Calculated properties

## MgCdSn2P2As2 (P1), +1.5% uniaxial strain along [100]
PET-OMat-S (machine-learned potential) results
V/N: 28 Å³ per atom

## In2PBi (No. 122)
HSE results
V/N: 31 Å³ per atom

## Li2SiS3 (Cmc21), at 4 GPa
r²SCAN results
V/N: 18 Å³ per atom

## Mg2PdH4 (No. 139)
SCAN results
V/N: 9 Å³ per atom

## Ca2AlGaNb2O10 (C2)
GGA-PBEsol results
V/N: 13 Å³ per atom

## ScIn3O4Cl2Br2 (No. 42)
DFT-LDA results
V/N: 19 Å³ per atom

## Ti2W5 (No. 166)
PET-MAD-S 1.6 (machine-learned potential) results
V/N: 16 Å³ per atom

## WHfMoO6 (No. 1)
r2SCANh results
remark: not the ground state
V/N: 18 Å³ per atom

## MgPb4Se3S2 (Immm)
GGA-PBEsol results
V/N: 26 Å³ per atom

## SnPb2CGe2 (No. 119)
r²SCAN results
V/N: 26 Å³ per atom

## ZrSn2Se6 (No. 164)
r2SCAN+D3(BJ)-ATM results
V/N: 26 Å³ per atom

## NaNbO3 (No. 99)
DFT-LDA results
V/N: 12 Å³ per atom
lab value: NaNbO3 (Pbcm): volume 11.88 Å³/atom (diffraction)